DFT results

1. MgPdO2 in R-3m, on the lattice of MgNiO2: PBEsol lowest optical phonon at the zone centre (negative if imaginary) 154.6 cm⁻¹
2. TiMoN2 in P-3m1, no. 164: PBE volume 9.9 Å³/atom
3. MnI2 in C2/m, no. 12, under uniaxial strain of +1.2% in the [010] direction: LDA (remark: doubtful) mean electron effective mass 1.33 m_e
4. RbNaH2O2 in Pm, no. 6, under uniaxial strain of -2% in the [001] direction: GW (G0W0@PBE) computed band gap 5.26 eV
5. RuNi2Si6 in P-3m1, no. 164, +0.8% (0001) biaxial strain: LDA density of states within about 0.2 eV of the Fermi level 0.263 states/eV per atom
6. anatase TiO2, under uniaxial strain of +1% in the [001] direction: PBE computed band gap 2.22 eV; vs expt.: unstrained TiO2 (anatase, I41/amd): band gap = 3.2 eV
7. CsBrF in I4/mmm, no. 139: r2SCAN computed smallest direct gap 3.026 eV
8. FeTaS4 in P-6m2, no. 187, +1.5% (0001) biaxial strain: rev-vdW-DF2 net magnetic moment 0.24 μB/atom